Computed values

Task: estimate the LDA result for Ta₄AlC₃ MAX phase (compare: mixture).
Answer: DFT-LDA atomic volume 12.37 A^3/atom and LDA-calculated formation enthalpy ΔHf at 0 K -0.661 eV/atom
Measurements on Ta4AlC3 (P63/mmc) find a volume of 12.64 Å³/atom (293 K, diffraction).